First-principles data

| Formula | Space group | Case | Theory | Remark | Result | expt. |
|---|---|---|---|---|---|---|
| CO2 | Fd-3m | - | DFT (LDA) | - | lowest q = 0 optical phonon frequency ν_opt (minus sign if imaginary) -406.8 1/cm; average high-frequency dielectric constant 2.863 | - |
| rock-salt LiF | - | +0.5% uniaxial strain along [001] | DFT-PBEsol | - | strain-induced change in total energy 0.058 meV/atom; stress along the uniaxial loading direction (positive for tension) 0.488 GPa | - |
| NbSeS | - | sheet | DFT-PBE | doubtful | work function 5.71 eV | - |
| VFeSi | F-43m | - | PET-OMat-S (machine-learned potential) | - | bulk modulus 176 GPa | - |
| CuCo2O4 spinel | - | +1.6% biaxial strain in the (001) plane | DFT-PBE | - | atomic volume 9.7 Å^3/atom | - |
| antifluorite Mg2Pb | - | - | DFT-r2SCAN | - | atomic volume 26.9 Å^3/atom | volume 26.62 Å³/atom (diffraction) |
| chalcopyrite CuGaSe2 | - | - | r2SCAN+D3(BJ) | - | computed band gap 0.35 eV | band gap 1.7 eV (chalcopyrite) |
| Hg2Ta2O7 pyrochlore | - | - | DFT-PBEsol | without LO-TO splitting | top zone-centre optical mode 894 1/cm | - |
| Co2 Mo2 Ni1 Si4 | P3m1 | -1.5% biaxial strain in the (0001) plane | DFT-PBEsol | - | ε⊥ (normal to the (0001) plane) 1.374 % | - |
| ordered TiSi0.5Ge0.5 | Pmmm | +0.8% uniaxial strain along [100] | DFT-PBEsol | - | cell parameter a 3.655 Å; unit-cell parameter b 3.765 Å; unit-cell edge length c 4.321 Å; mass density 5.486 g/cm³; mean nearest-neighbour distance 2.624 Å; min. Ti–1NN distance 2.624 Å | - |
| In1 Te2 | P-3m1 | - | PW91 | - | computed band gap 0.00 eV | - |
| Ca2HfPtO6 | C2/m | - | PET-OMat-S (machine-learned potential) | - | lowest q = 0 optical phonon frequency ν_opt (minus sign if imaginary) 69.53 1/cm | - |